ordered Cu2MgSi0.5Ge0.5Se3.5S0.5 (space group Pm) | LDA (remark: doubtful: it includes the strain energy of another functional's geometry) | formation enthalpy -0.47 eV per atom
Cu4Sn3Bi (space group Pmm2) | r2SCAN+SOC | DOS within ~0.4 eV of E_F 0.351 states/eV per atom
RuPtNi2Al4 (space group P4mm), neutral Al vacancy (next to 6 Al, 4 Ni and 4 Pt), 32-atom host supercell | r2SCAN | DOS within ~0.4 eV of E_F 0.364 states/eV per atom
Sr3Au2Ge2 (space group C2/m), (001) slab, slab thickness = 7.2 Å | optPBE-vdW | electron work function 3.08 eV
ceria (cerium dioxide), Si substitutional on O, 1 of 32 replaced | MGGAC | total spin magnetic moment of the cell 4.005 μ_B | largest local magnetic moment (spin contribution) 0.393 μ_B
Ca2RuZn3 (space group R-3m) | r2SCAN | DOS within ~0.4 eV of E_F 0.474 states/eV per atom
Y3Te2S2 (space group C2/m) | PBEsol | theoretical VBM–CBM gap 0.00 eV
Sc4PtCu2Al (space group R-3m), Ag substitutional on Cu, 1 of 8 replaced | PBEsol | ΔE_sub -0.05 eV
LaGa2Ge2 (space group P-3m1), (11-20) slab, slab thickness = 6.6 Å | r2SCAN | DOS within ~0.2 eV of E_F 0.286 states/eV per atom
YCu4Al2 (space group I4/mmm), Ni substituting for Cu, 1 in 16 | PBEsol | DOS within ~0.4 eV of E_F 0.387 states/eV per atom
GdLa2O3 (space group P-3m1), (10-10) slab, slab thickness = 12.2 Å | HSEsol | electron work function 3.07 eV
Au3Al2 (space group Pnma), (100) surface, 17.9 Å film | BLYP | DOS within ~0.2 eV of E_F 0.320 states/eV per atom
Sn2HgBi2 (space group P4/mbm), (100) slab, slab thickness = 8.6 Å | r2SCAN (remark: doubtful) | DOS within ~0.2 eV of E_F 0.394 states/eV per atom
Hf4PdCu (space group P4/mmm), (110) slab, slab thickness = 6.7 Å | HSE06 | DOS within ~0.2 eV of E_F 0.609 states/eV per atom
ordered In0.375Ga0.125Al0.5N (space group R-3m), P substitutional on N (next to 6 Al), 12.5% P substitution | r2SCAN | cell parameter a 3.104 Å | c 63.03 Å | average distance from the impurity site to the 6 nearest atoms 2.453 Å | volume change per atom 9.370 %
Co2Al3 (space group I4/mmm) | PET-OMat-S (machine-learned potential) | bulk modulus 145 GPa
Mg2Ge (space group P-62m), (10-10) surface, 6.2 Å film | MS-B86bl (remark: doubtful: it includes the strain energy of another functional's geometry) | E_surf 0.90 J/m2
ordered LiBaP0.5Sb0.5 (space group P-6m2), (11-20) slab, slab thickness = 4.7 Å | r2SCAN | theoretical VBM–CBM gap 1.02 eV
CaNiIn2 (space group Cmcm) | PBEsol | V/N 20.7 Å³ per atom
Ni3InAl2 (space group P4/mmm), (110) slab, slab thickness = 8.3 Å | LDA | electron work function 4.78 eV
ordered Cd0.25Zn0.75Se (space group Cm) | vdW-DF3-opt2 | theoretical largest gap near E_F 0.796 eV | theoretical E_gap (HOMO-LUMO) 0.796 eV; vs observed: Cd0.25Zn0.75Se (alloy, F-43m): band gap 2.46 eV (film, 15 K, photoluminescence)
Mg2Pd3Sn (space group P-3m1) | BEEF-vdW | DOS within ~0.2 eV of E_F 0.344 states/eV per atom
ordered NbWS2.5Se1.5 (space group Pm), Te substitutional on Se (site 1 of 3), 1 of 6 replaced | rev-vdW-DF2 | DOS within ~0.4 eV of E_F 0.534 states/eV per atom
Sr2Ni3 (space group Cmce), (110) slab, slab thickness = 4.5 Å | LDA (remark: doubtful) | electron work function 0.86 eV